Compound & Space group & Case & Theory & Remark & Result & observed \\
\hline
TiZrN$_{2}$ & P4/mmm & neutral vacancy on the titanium sublattice, 32-atom simulation cell & GGA-PBE & - & mean density of states in a window of roughly ±0.4 eV centred on E$_{F}$ 0.415 states/eV per atom & - \\
cassiterite (SnO$_{2}$) & - & neutral interstitial hydrogen atom, 24-atom supercell at +3% (001) epitaxial strain & DFT-LDA & - & calculated largest spacing between adjacent energy levels near the Fermi level 0.923 eV; calculated ε(lowest unoccupied) − ε(highest occupied) 0.000 eV & SnO2 (P42/mnm): band gap 3.6 eV (n-type) \\
BN & P$\bar{6}$m2 & - & DFT-LDA & - & calculated minimum vertical band gap 4.268 eV & BN (hexagonal (layered), P63/mmc): smallest direct gap 6.42 eV (film, 300 K, photocurrent excitation spectroscopy) \\
CrB-type SrSi & Cmcm & - & SevenNet-0 (machine-learned potential) & - & V/N 27.9 Å³ per atom & volume 27.64 Å³/atom (diffraction) \\
Ru$_{2}$NbTi & P4/mmm & - & PET-OMat-S (machine-learned potential) & - & second-order elastic constant C$_{44}$ 83.65 GPa & - \\
InAs & - & (110)-oriented film, approx. thickness 9 Å, P instead of the outermost As & GGA-PBEsol & - & calculated band gap E$_{g}$ 0.90 eV & - \\
AlScO$_{3}$ perovskite (001) surface & Pnma & 9.9 Å thick layer & DFT-LDA & doubtful: it includes the strain energy of another functional's geometry & γ$_{surf}$ 2.27 J/m^2 & - \\
IrTiSi$_{2}$ (110) surface & Pmc2$_{1}$ & 8.9 Å thick layer & GGA-PBE & doubtful: it includes the strain energy of another functional's geometry & γ$_{surf}$ 0.92 J/m^2 & - \\